Simulation summary

DFT-PBEsol run on SrCaHgP2 in Cmc21 finished: polycrystalline shear wave velocity = 2.452 km/s, Debye temperature derived from elastic moduli = 280.7 K
DFT-HSE06 run on monoclinic Au2SiSb5Se6 in Cm, well-separated dopants (remark: doubtful: it includes the strain energy of another functional's geometry) finished: pair binding energy (negative = bound) = 0.224 eV
MACE-MPA-0 (machine-learned potential) run on ScInO in R-3m (remark: doubtful: the cell is unstable against strain in DFT) finished: elastic stiffness coefficient c44 = 20.36 GPa, polycrystalline Poisson's ratio ν (Hill average) = 0.341, polycrystalline longitudinal sound velocity = 4.463 km/s, polycrystalline shear wave velocity = 2.191 km/s, Debye temperature derived from elastic moduli = 276.7 K
DFT-r2SCAN run on trigonal YScAu2Ge2 in P3m1 finished: mean atomic volume = 19.8 Å3/atom
r2SCAN-L run on tetragonal AgTeCl2F4 in I4/mmm finished: mean density of states in a window of roughly ±0.4 eV centred on EF = 0.166 states/eV per atom
DFT-PBEsol run on tetragonal YGe(001) slab in I41/amd, 5.3 Å slab finished: surface energy = 1.06 J m-2
r2SCAN+D4 run on triclinic Bi4CN35 in P1 finished: calculated widest gap in the density of states around EF = 1.300 eV, calculated E_gap (HOMO-LUMO) = 0.994 eV
vdW-DF-cx run on Na2IrO4 in C2/m, (001) surface, 5.2 Å film (remark: doubtful: it includes the strain energy of another functional's geometry) finished: surface energy = 0.57 J m-2
DFT-PBEsol run on ScGe in Pnma, neutral Sc interstitial, 32-atom cell, Sc-rich finished: ΔEf = 4.38 eV
DFT-r2SCAN run on monoclinic BaSF(100) slab in C2/m, 5.9 Å slab finished: calculated band gap = 2.43 eV; vs experiment: bulk BaSF (C2/m): band gap = 2.7 eV (optical reflectance)
DFT-HSE06 run on Sc6SeS5 in C2/m (remark: doubtful: it includes the strain energy of another functional's geometry) finished: heat of formation = -1.99 eV per atom
DFT-HSE06 run on wolframite-type InVO4 in P2/c, As dopant on an O site (2-fold site), 1 of 16 replaced finished: calculated widest gap in the density of states around EF = 1.997 eV, calculated E_gap (HOMO-LUMO) = 1.997 eV, cell spin magnetic moment = 1 μ_B, largest on-site spin moment = 0.842 μ_B
DFT-PBEsol run on tetragonal EuGa4 in I4/mmm finished: mean density of states in a window of roughly ±0.2 eV centred on EF = 0.372 states/eV per atom, spin polarization around the Fermi energy = 45.50 %, largest on-site spin moment = 6.820 μ_B
DFT-r2SCAN run on trigonal In3AlGa2As3Sb3 in P31m finished: heat of formation = -0.32 eV per atom
DFT-HSE06 run on WReS4, I dopant on a S site (site 3 of 4) in a sheet, 1 of 24 replaced (remark: doubtful: a missing or small moment may come from starting with too little spin, or none) finished: calculated widest gap in the density of states around EF = 0.926 eV, calculated E_gap (HOMO-LUMO) = 0.000 eV
TM run on CaF2 in Pnma, Gd substituting for Ca, 1 in 8 (remark: doubtful: it includes the strain energy of another functional's geometry) finished: substitution energy = 2.03 eV
DFT-r2SCAN run on orthorhombic Mg6Ag5Sn in Immm, In dopant on a Sn site, 1 of 4 replaced (remark: doubtful) finished: mean density of states in a window of roughly ±0.4 eV centred on EF = 0.252 states/eV per atom
DFT-PBEsol run on monoclinic Co2Ni4CuPt3 in C2 finished: heat of formation = -0.05 eV per atom
DFT-HSE06 run on wurtzite InN in P63mc, (10-10) surface, 12.3 Å film finished: calculated band gap = 0.87 eV; vs experiment: bulk InN (P63mc): band gap = 0.7 eV (photoluminescence)
TASK run on Cd3SbClI2 in Pm, Te substituting for I (2-fold site), 1 in 8 finished: calculated widest gap in the density of states around EF = 1.576 eV, calculated E_gap (HOMO-LUMO) = 0.000 eV
DFT-r2SCAN run on HfZr3S6 in C2/m, (010) surface, 10.7 Å film finished: calculated band gap = 0.00 eV
DFT-r2SCAN run on Heusler HoCu2In (remark: doubtful: it includes the strain energy of another functional's geometry) finished: heat of formation = -0.30 eV per atom
DFT-HSE06 run on B20 RuSi finished: calculated widest gap in the density of states around EF = 0.764 eV, calculated E_gap (HOMO-LUMO) = 0.764 eV; vs experiment: band gap = 0.26 eV (electrical transport)
DFT-r2SCAN run on Ir6Cu6Al11Ga in P1, close pair (remark: doubtful: the cells may differ in a second way, such as a distortion that only some of them made, so their differences needn't come from the stated change) finished: pair binding energy (negative = bound) = -0.180 eV